Cu3Au-type Ni3Mn, -0.8% equibiaxial strain in (001)
functional: MACE-MPA-0 (machine-learned potential)
V/N: 11.3 Å³/atom
experiment: unstrained Ni3Mn (Pm-3m): volume 11.60 Å³/atom (diffraction)